Simulation summary

| compound | symmetry | case | method | remark | result | measured |
|---|---|---|---|---|---|---|
| AuRhO2(10-10) surface | P6_3/mmc | 10.6 Å thick | DFT (r2SCAN) | - | calculated minimum direct band gap 0.449 eV | - |
| La6Ag2Zn | P-3m1 | - | PET-MAD-S 1.6 (machine-learned potential) | - | G_Hill 6.39 GPa; aggregate Young's modulus Y (VRH) 18.11 GPa; elastic constant C11 46.14 GPa; elastic constant C12 32.41 GPa; elastic constant C13 26.44 GPa; elastic constant C33 71.15 GPa | - |
| CsPb2F5 | I4/mmm | chlorine dopant on a fluorine site (Cl_{F}) (4-fold site), substitution level 1/20 | DFT (r2SCAN) | - | unit-cell edge length c 14.15 Å; mean dopant-site bond length (CN = 2) 2.758 Å; ΔV/V (per-atom volumes) 4.358 % | - |
| Zr8Zn7Cu | I4/mmm | short dopant–dopant distance | HISS | - | N(E) within ~0.4 eV of EF 0.443 states/eV per atom | - |
| NiV2O6(001) surface | C2/c | 8.0 Å thick | mBEEF | - | net spin moment 0.2 μ_B/atom | - |
| TaGeSb | P4/nmm | (100) surface, 5.6 Å film | PET-OMAD-S (machine-learned potential) | - | surface energy γ 1.7 J/m² | - |
| SrAuBi | P6_3mc | neutral gold-site vacancy (V_{Au}), 24-atom host supercell, chemical potentials taken from the elemental phases | hybrid DFT (HSE06) | doubtful: it includes the strain energy of another functional's geometry | formation enthalpy 0.4 eV | - |
| Nb2WAlC2 | P6_3mc | neutral carbon-site vacancy (V_{C}) (next to 6 Nb), periodic cell with 48 atoms | DFT (r2SCAN) | - | mean outward relaxation of the nearest neighbours around the defect -0.001 Å; maximum host-atom displacement Δr_max 0.063 Å | - |
| In2GaP2Sb | I-4m2 | (100) surface, 6.3 Å film | DFT-PBEsol | doubtful | workfunction 4.7 eV | - |
| Sn6Te4Se | C2 | - | AM05 | doubtful: it includes the strain energy of another functional's geometry | formation energy from the elements -0.2 eV per atom | - |
| La2Ir3CuAl4 | C222 | zinc dopant on an aluminum site (Zn_{Al}) (site 2 of 3), substitution level 1/12 | DFT (r2SCAN) | - | ΔE_sub 0.9 eV | - |
| Ta2SnSe4 | Cm | - | DFT (r2SCAN) | - | a 6.978 Å; lattice constant b 16.00 Å; unit-cell edge length c 3.454 Å | - |
| SrScPt2In | I-4m2 | zirconium dopant on a scandium site (Zr_{Sc}), substitution level 1/5 | hybrid DFT (HSE06) | - | N(E) within ~0.4 eV of EF 0.514 states/eV per atom | - |
| MgFe6Ge6 | P6/mmm | (10-11) surface, 11.3 Å film | DFT (r2SCAN) | doubtful | workfunction 4.5 eV | - |
| Hf2Mn3Ge(10-10) surface | P6_3/mmc | 12.8 Å thick | HISS | doubtful: the result may owe much to the strain of another method's geometry | workfunction 3.9 eV | - |
| SiO2 | P6_322 | lithium dopant on a silicon site (Li_{Si}), substitution level 1/12 | hybrid DFT (HSE06) | - | a 5.142 Å; unit-cell edge length c 8.700 Å; mean dopant-site bond length (CN = 4) 1.918 Å; ΔV/V (per-atom volumes) 4.218 % | - |
| 1T-SnSe2 | P-3m1 | lead dopant on a tin site (Pb_{Sn}), substitution level 1/9 | r2SCAN+rVV10 | - | a 3.847 Å; unit-cell edge length c 6.178 Å; mean dopant-site bond length (CN = 6) 2.801 Å; ΔV/V (per-atom volumes) 0.475 % | - |
| Pd2Ni | I4/mmm | - | SevenNet-0 (machine-learned potential) | - | volume 14 A^3/atom | - |
| Zr3SiN(100) surface | Cmcm | 5.1 Å thick | hybrid DFT (HSE06) | - | N(E) within ~0.2 eV of EF 0.522 states/eV per atom | - |
| BaAu2Si(110) surface | I4_1/amd | 5.6 Å thick | hybrid DFT (HSE06) | - | calculated band gap 0.0 eV | - |
| Tl2ZrF6(10-10) surface | P-3m1 | 5.3 Å thick | GW (G0W0 from PBEsol) | doubtful | calculated band gap 8.9 eV | - |
| SrNiAl2 | R3m | - | DFT-PBEsol | - | frequency of the lowest Γ-point optical mode (negative values denote imaginary frequencies) 94.29 cm⁻¹ | - |
| IrCo | I4_1/amd | - | PBEsol+DMFT | - | largest long-lived d-shell local moment in the paramagnetic state 0.406 μB; largest unscreened (instantaneous) d-shell local moment 1.534 μB; quasiparticle mass enhancement 1.517 | - |
| Zr3B4(010) surface | Immm | 8.8 Å thick | SOGGA | - | workfunction 4.1 eV | - |
| Hf4PdGa | P4/mcc | cadmium dopant on a palladium site (Cd_{Pd}), substitution level 1/4 | DFT (r2SCAN) | - | ΔE_sub 2.0 eV | - |
| ScPd2Ni | P4/mmm | - | HISS | doubtful: the run may have ended in a false, metastable or unconverged electronic or spin state | N(E) within ~0.4 eV of EF 0.392 states/eV per atom; degree of spin polarisation around EF -62.18 %; maximum spin magnetic moment on a single atom 0.642 μB | - |
| MnNi5 | - | slab cut parallel to the (10-10) plane, ~7 Å thick ({11-20} of the parent hexagonal lattice), outermost Ni replaced by Pt | BLYP | - | net spin moment 0.9 μ_B/atom | - |
| AgAlTe2 | I-42d | - | DD-r2SCANH | - | calculated largest energy gap near the Fermi level 2.379 eV; calculated E_gap (HOMO-LUMO) 2.379 eV | band gap = 2.35 eV |
| SrAl2S4 | I422 | - | DFT (r2SCAN) | - | elastic constant C33 130.2 GPa; elastic constant C44 26.32 GPa; Poisson's ratio (Hill) 0.237; speed of sound (longitudinal, polycrystalline) 5.231 km s⁻¹; polycrystalline shear wave velocity 3.069 km s⁻¹; Debye temperature from elastic wave velocities 353.0 K | - |
| WMoSTe3 | Pm | - | PBEsol+DMFT | - | largest long-lived d-shell local moment in the paramagnetic state 0.000 μB; largest unscreened (instantaneous) d-shell local moment 1.757 μB | - |
| CaSn2Br6 | C2/m | 2D form, 1 ML | DFT (LDA) | - | electron affinity 4.1 eV | - |
| VPd3Cu2 | P4/mmm | (110) surface, 11.6 Å film | DFT-PBEsol | - | N(E) within ~0.2 eV of EF 0.856 states/eV per atom | - |